Computed values

evGW0@r2SCAN gives Sr3Y2MoO9 (P-3m1) a calculated E_g (direct) of 3.986 eV. r2SCAN meta-GGA gives Sn4H8N2S2 (C2/c) ((001) biaxial strain, ε = -1%) a calculated E_g (direct) of 2.053 eV. HSE06 hybrid DFT predicts that Ga6PAs2Sb3 (P1) has a calculated E_g (direct) of 0.359 eV. HSE06 hybrid DFT gives ordered Ga0.5Al0.5Sb0.25As0.75 (P3m1) a calculated E_g (direct) of 0.777 eV. r2SCAN+D3(BJ) gives C4H6Cl10Si4 (P-1) (remark: doubtful: the cell isn't fully relaxed) a calculated E_g (direct) of 5.783 eV. GGA-PBEsol predicts that potassium chloroaurate (P21/c) has a calculated E_g (direct) of 1.377 eV. HSE06+D3 gives C6H10F6N2Si (P2/c) (under an applied pressure of 2 GPa) a calculated E_g (direct) of 5.388 eV. HSE06+D3(BJ) predicts that oxygen difluoride (I41/amd) (under an applied pressure of 0.5 GPa) has a calculated E_g (direct) of 5.567 eV. HSE06@PBE predicts that Li2HCl (R-3m) ((0001) biaxial strain, ε = +3%) has a calculated E_g (direct) of 4.984 eV. LAK gives PbGe4Se3Te2 (I4mm) a calculated E_g (direct) of 0.281 eV. Measurements on Kr (solid, Fm-3m) at ambient pressure find a band gap of 11.6 eV (single crystal). DD-RSH-CAM predicts that krypton (Fm-3m) (under an applied pressure of 1 GPa) has a calculated E_g (direct) of 12.06 eV. HSEsol gives ordered In0.2Al0.8As0.2Sb0.8 (I-4) (under an applied pressure of 1 GPa) a calculated E_g (direct) of 1.933 eV and a directionally averaged hole effective mass (harmonic mean) of 0.196 m₀. HSE06 hybrid DFT gives CaAgAuGeS4 (C2) a calculated E_g (direct) of 1.492 eV and a directionally averaged hole effective mass (harmonic mean) of 0.404 m₀. HSE06 hybrid DFT predicts that RbNbS3 (Amm2) (keeping the KNbS3 lattice) has a calculated E_g (direct) of 1.615 eV. In experiments on unstrained SiO2 (P42/mnm), the optical gap is 8.75 eV (single crystal, 290 K, optical absorption threshold). evGW@r2SCAN gives silicon(IV) oxide (P6222) (+2.4% [0001] uniaxial strain, lateral dimensions fixed) a calculated E_g (direct) of 9.820 eV. HSE06 hybrid DFT predicts that CaMgC2N4 (R-3m) has a calculated E_g (direct) of 5.188 eV and a directionally averaged hole effective mass (harmonic mean) of 1.043 m₀.